DFT results

With DFT (PBE), we obtain for a nanosheet of cadmium(II) oxide (on the lattice of SnO) a conduction band minimum below the vacuum level of 4.88 eV.
Calculations on monoclinic ordered Si$_{0.25}$Ge$_{0.75}$O$_2$ [C2, #5] with DFT (r2SCAN) yield a directionally averaged hole effective mass (harmonic mean) of 2.696 mₑ.
Calculations on tetragonal Fe$_4$CoB$_2$Si [I4/mcm, #140] with DFT (PBE) yield an E$_{form}$ of -0.34 eV per atom.
Calculations on hexagonal MoReSe$_4$ [P$\bar{6}$m2, #187] with rev-vdW-DF2 yield a cell volume per atom of 20.2 Å^3/atom.
With DFT (PBE), we obtain for rhombohedral ZrTi$_2$MoN$_4$ [R3m, #160] (+2.25% shear strain between [0001] and [1-100]) a density of states within about 0.2 eV of the Fermi energy of 0.465 states/eV per atom, a strain-induced change in total energy of 3.106 meV atom⁻¹ and a shear stress of 4.258 GPa.
Calculations on tetragonal niobium dioxide [P4$_2$/mnm, #136] (on the lattice of VO2) with DFT (PBE) yield a mean nearest-neighbour distance of 1.888 Å and a ⟨d$_{NN}$⟩ (Nb site, 6-fold coordination) of 1.937 Å.
With hybrid DFT (HSE06), we obtain for a nanosheet of SnZnSSe (remark: doubtful) a conduction band minimum below the vacuum level of 4.47 eV.
With DFT (PBEsol), we obtain for monoclinic In$_3$Ag$_5$O$_4$ [Cm, #8] a unit-cell parameter a of 6.471 Å, a lattice parameter b of 6.673 Å, a c-axis length of 10.36 Å, a volumetric mass density of 7.083 g/cm3, a mean nearest-neighbour distance of 2.087 Å and a conventional unit cell angle β of 96.68 degrees.
Calculations on trigonal CdHgSTe [P3m1, #156] (-2% biaxial strain in the (0001) plane) with PW91 yield a cell volume per atom of 30.7 Å^3/atom.
Calculations on A15 V$_3$Ge with revTPSS yield a calculated band gap of 0.00 eV. Experimentally, it has a band gap of 0 eV (A15, a metal, no gap).
With DFT (PBEsol), we obtain for orthorhombic ruthenium diboride [Pmmn, #59] (+2.4% biaxial strain in the (001) plane) a softest optical mode frequency at q = 0 (negative if unstable) of 129.5 cm^-1.
With DFT (r2SCAN), we obtain for a nanosheet of LiBiCl$_4$ an E$_{vac}$ − E$_{VBM}$ of 7.67 eV.
Calculations on Sn2Si4CGe5 [P1] with revTPSS (remark: doubtful: it includes the strain energy of another functional's geometry) yield an E$_{form}$ of 0.15 eV per atom.
Calculations on rhombohedral Ni$_2$Cu$_3$Al$_2$ [R3m, #160] (-3% biaxial strain in the (0001) plane, other dimensions held) with DFT (PBEsol) yield a density of states within about 0.2 eV of the Fermi energy of 0.470 states/eV per atom and a strain-induced change in total energy of 29.11 meV atom⁻¹.
Calculations on cubic LAO (+3% uniaxial strain along [110], other dimensions held) with GW (G0W0 from PBE) yield a calculated minimum direct energy gap of 4.621 eV. Experiment gives unstrained LaAlO3 (R-3c) a band gap of 5.6 eV (single crystal, optical measurement).
Calculations on rhombohedral ordered Ge$_{0.5}$Si$_{0.5}$C [R3m, #160] with SevenNet-0 (machine-learned potential) yield an E$_{form}$ of 0.06 eV per atom.
With DFT (PBEsol), we obtain for NbWCN [Pmm2] (-1.5% biaxial strain in the (010) plane) a maximum distance from N to its first-shell neighbors of 2.211 Å and an out-of-plane strain ε$_⊥$ for the (010) orientation of 0.918 %.
With PBEsol+D3, we obtain for α-sodium hydroxide a cell volume per atom of 9.8 Å^3/atom. In the lab, NaOH (P21/m) shows a volume of 10.98 Å³/atom (diffraction).
Calculations on epsilon-indium monoselenide (+2% biaxial strain in the (0001) plane) with PBE+D3(BJ) yield a strain-induced change in total energy of 4.670 meV atom⁻¹ and an avg. in-plane stress (+ = tension) of 1.331 GPa.
Calculations on tetragonal Cd$_6$S$_3$Se$_2$Te [P4/mmm, #123] (at 4 GPa) with CHGNet 0.3.0 (machine-learned potential) yield a cell volume per atom of 22.3 Å^3/atom.
Calculations on rhombohedral Co$_3$PdFe$_3$ [R3, #146] with DFT (PBE) yield a net magnetization of 1.87 μ_B/atom.
Calculations on LiZnGa2 [P2/m] (on the lattice of LiCdGa2) with DFT (r2SCAN) (remark: doubtful) yield a mean nearest-neighbour distance of 2.825 Å.
Calculations on SiGe [R-3m] with DFT (LDA) yield an arithmetic mean of the Voigt and Reuss shear moduli of 57.96 GPa, an aggregate Young's modulus Y (VRH) of 141.8 GPa, a C$_{11}$ of 171.4 GPa, a C$_{12}$ of 47.95 GPa and a C$_{13}$ of 38.33 GPa.
With PET-OMat-S (machine-learned potential), we obtain for monoclinic PtGeSb$_2$TeSe$_4$ [Cm, #8] (remark: without LO-TO splitting) a top zone-centre optical mode of 193 cm^-1.